Simulation summary

* BrClN2Ti2 (Pmm2), -0.75% isotropic strain within the (001) plane: HSE06 calculated minimum direct band gap 1.581 eV
* Al2O6ScTi (P-3m1): PBE average volume per atom 10 A^3/atom
* TmVSi3 (P63/mmc): PBE average volume per atom 17 A^3/atom
* La2YLuO6 (Pm), -1.2% uniaxial strain along [010]: PBE average volume per atom 15 A^3/atom
* Mo2SeS3, sheet, +0.8% uniaxial strain along a shortest lattice vector: GFN1-xTB (tight binding) effective mass of electrons 0.54 m0
* NaAuBr2 (R-3m): PBEsol calculated band gap 0.7 eV
* zinc telluride (F-43m), +2% isotropic strain within the (001) plane: HSE06@PBE calculated minimum direct band gap 1.719 eV [experiment: unstrained ZnTe (F-43m): band gap 2.39 eV (2 K)]
* Mo2SSe2Te (P3m1), -1.5% isotropic strain within the (0001) plane: LDA directionally averaged hole effective mass (harmonic mean) 1.244 m0